Simulation summary

| Formula | Space group | System | Functional | Remark | Result | experimental value |
|---|---|---|---|---|---|---|
| intermetallic ZrVCu2Pb4 | #99 | - | HSE12s | - | DOS near EF (about ±0.2 eV) 0.399 states/eV per atom; spin polarization around the Fermi energy 13.63 %; maximum local spin moment 3.154 μB | - |
| NbMoCo | Cm | Cm order | hybrid DFT (HSE06) | - | calculated energy gap 0.00 eV | - |
| intermetallic RhAg7 | #225 | - | hybrid DFT (HSE06) | - | average volume per atom 17.0 Å³ per atom | - |
| intermetallic CaPdIn4 | #63 | - | DFT (r2SCAN) | - | DOS near EF (about ±0.4 eV) 0.347 states/eV per atom | - |
| TiAl2 | Cmmm | +0.75% biaxial strain in the (100) plane | vdW-DF2 | - | average volume per atom 16.8 Å³ per atom | unstrained TiAl2 (Cmmm): volume = 16.09 Å³/atom (diffraction) |
| intermetallic RuPtNiAl | #216 | - | hybrid DFT (HSE06) | doubtful: the average over energy may be far from the value at the Fermi level itself, and can even change the other way | DOS near EF (about ±0.2 eV) 1.080 states/eV per atom | - |
| bismuth sulphide (Bi2S3) | #11 | in the Bi2Se3 lattice | DFT (r2SCAN) | doubtful | electron effective mass m* 0.26 mₑ | Bi2S3 (Pnma): electron mass = 0.76 m_e (polycrystal, 3.4e+19 carriers per cm³, 295 K) |
| As2 Cu1 La1 Na1 Ni1 | #187 | - | DFT-PBEsol | - | average volume per atom 19.8 Å³ per atom | - |